Compound; Symmetry; measured; Theory; Result
Ag₂PdO₂; Immm, orthorhombic; a = 3.008 Å (X-ray powder diffraction, on the paper's own axes); AM05; "unit cell dimension a 2.982 Å; b-axis lattice constant 4.491 Å; c lattice constant 10.021 Å"
Fe₂BP₃O₁₂; P6₃/m, hexagonal; a = 8.035, c = 7.416 Å (293 K, diffraction); revPBE; "unit cell dimension a 8.235 Å; c lattice constant 7.613 Å"
isoferroplatinum (FePt₃); -; a = 3.87 Å (L1_2); HSE06+D3; unit cell dimension a 3.844 Å
ScAg₂; I4/mmm, tetragonal; a = 3.519, c = 8.992 Å (MoSi2 type); PBE; "unit cell dimension a 3.566 Å; c lattice constant 8.974 Å"
silver indium telluride; I-42d, tetragonal; a = 6.43, c = 12.59 Å (chalcopyrite); rVV10; "unit cell dimension a 6.591 Å; c lattice constant 13.040 Å"
beta-magnesium molybdate; -; -; PBE; "unit cell dimension a 10.407 Å; b-axis lattice constant 9.421 Å; crystallographic angle β 106.48 degrees"
A15 Cr₃Ga; Pm-3n, cubic; a = 4.645 Å (Cr3Si type); r2SCAN+D3; unit cell dimension a 4.822 Å
ε-Cu₃Sn; Cmcm, orthorhombic; a = 5.52, b = 47.79, c = 4.333 Å (293 K, diffraction, on the paper's own axes); BEEF-vdW; "unit cell dimension a 5.610 Å; b-axis lattice constant 49.122 Å; c lattice constant 4.363 Å"
KYbSiS₄; P2₁, monoclinic; a = 6.316, b = 6.557, c = 8.571 Å (single crystal, 298 K, single-crystal X-ray diffraction, on the paper's own axes); PBE; "unit cell dimension a 6.488 Å; b-axis lattice constant 6.641 Å; c lattice constant 8.701 Å; crystallographic angle β 107.16 degrees"
full-Heusler Ru₂VSi; -; -; r²SCAN; unit cell dimension a 5.896 Å
KB3O5; P21/c; -; B3LYP; "unit cell dimension a 9.521 Å; b-axis lattice constant 6.703 Å; c lattice constant 21.307 Å; crystallographic angle β 94.04 degrees"
blue bronze K₃Mo₁₀O₃₀; -; -; rVV10; "unit cell dimension a 18.324 Å; b-axis lattice constant 7.619 Å; c lattice constant 9.953 Å; crystallographic angle β 117.59 degrees"
α-vanadium pentoxide; Pmmn, orthorhombic; a = 3.571, b = 11.544, c = 4.383 Å (diffraction, on the paper's own axes); vdW-DF2; "unit cell dimension a 3.590 Å; b-axis lattice constant 11.826 Å; c lattice constant 4.547 Å"
KEuSiS₄; P2₁, monoclinic; -; HSEsol; "unit cell dimension a 6.449 Å; b-axis lattice constant 6.590 Å; c lattice constant 8.543 Å; crystallographic angle β 107.19 degrees"
wurtzite ZnO; P63mc; a = 3.249, c = 5.204 Å (wurtzite); rVV10; "unit cell dimension a 3.286 Å; c lattice constant 5.318 Å"
CuSO4; Pnma; a = 8.409, b = 6.709, c = 4.833 Å (crystal structure refinement, on the paper's own axes); SCAN; "unit cell dimension a 8.391 Å; b-axis lattice constant 6.627 Å; c lattice constant 4.824 Å"
NZP-type RbTi₂(PO₄)₃; -; a = 8.29, c = 23.53 Å (295 K, diffraction); BEEF-vdW; "unit cell dimension a 8.417 Å; c lattice constant 23.908 Å"
sodium metasilicate; Cmc2₁, orthorhombic; a = 10.43, b = 6.02, c = 4.81 Å (diffraction, on the paper's own axes); PBE+D3; "unit cell dimension a 10.509 Å; b-axis lattice constant 6.078 Å; c lattice constant 4.813 Å"
AlB2-type ScB2; P6/mmm; a = 3.146, c = 3.518 Å (hexagonal); vdW-DF3-opt2; "unit cell dimension a 3.131 Å; c lattice constant 3.502 Å"
α-ThC2; C2/c; a = 6.691, b = 4.231, c = 6.744 Å (monoclinic C2/c, powder, on the paper's own axes); RPBE; "unit cell dimension a 6.759 Å; b-axis lattice constant 4.284 Å; c lattice constant 6.784 Å; crystallographic angle β 103.44 degrees"
AgCd₂GaS₄; Pmn2₁, orthorhombic; a = 8.139, b = 6.939, c = 6.601 Å (on the paper's own axes); B3LYP; "unit cell dimension a 8.336 Å; b-axis lattice constant 7.058 Å; c lattice constant 6.745 Å"
Cs₂ZnSn₃Se₈; P2₁2₁2₁, orthorhombic; a = 7.815, b = 12.653, c = 18.375 Å (293 K, diffraction, on the paper's own axes); HSE06+D3; "unit cell dimension a 7.750 Å; b-axis lattice constant 12.279 Å; c lattice constant 18.190 Å"
α-thallium; -; a = 3.457, c = 5.525 Å (hcp, 291 K, 99.995% pure); HSE06; "unit cell dimension a 3.559 Å; c lattice constant 5.505 Å"
rock-salt terbium nitride; -; a = 4.92 Å; AM05; unit cell dimension a 4.888 Å
nickel sulfate; Cmcm, orthorhombic; a = 5.155, b = 7.842, c = 6.338 Å (diffraction, on the paper's own axes); r²SCAN; "unit cell dimension a 5.162 Å; b-axis lattice constant 7.843 Å; c lattice constant 6.295 Å"
tetragonal potassium azide; I4/mcm, tetragonal; a = 6.073, c = 7.144 Å (tetragonal, single crystal, 298 K, single-crystal X-ray diffraction); PBE+D3; "unit cell dimension a 6.112 Å; c lattice constant 7.059 Å"
2-manganese tetraphosphide; -; a = 5.861, b = 5.104, c = 5.836 Å (diffraction, on the paper's own axes); r²SCAN; "unit cell dimension a 5.102 Å; b-axis lattice constant 5.822 Å; c lattice constant 5.853 Å; interaxial angle alpha 107.23 degrees"
Ba5(BO3)3F; Pnma; a = 7.608, b = 14.83, c = 10.287 Å (orthorhombic, Sr5(BO3)3F type, Pnma setting, X-ray diffraction, on the paper's own axes); HSE06; "unit cell dimension a 7.671 Å; b-axis lattice constant 14.912 Å; c lattice constant 10.282 Å"
antimony pentoxide; C2/c, monoclinic; a = 12.65, b = 4.78, c = 5.42 Å (powder, X-ray diffraction, on the paper's own axes); BLYP; "unit cell dimension a 13.054 Å; b-axis lattice constant 4.970 Å; c lattice constant 5.571 Å; crystallographic angle β 103.33 degrees"
titanium(III) oxychloride; Pmmn, orthorhombic; a = 3.361, b = 3.786, c = 8.045 Å (diffraction, on the paper's own axes); vdW-DF-cx; "unit cell dimension a 3.221 Å; b-axis lattice constant 3.989 Å; c lattice constant 7.595 Å"
Pd₂Ga; Pnma, orthorhombic; a = 5.493, b = 4.064, c = 7.814 Å (diffraction, on the paper's own axes); BEEF-vdW; "unit cell dimension a 5.648 Å; b-axis lattice constant 4.130 Å; c lattice constant 7.943 Å"
AlB2-type NbB2; P6/mmm; a = 3.089, c = 3.3 Å (ε, AlB2 type); PBE; "unit cell dimension a 3.109 Å; c lattice constant 3.326 Å"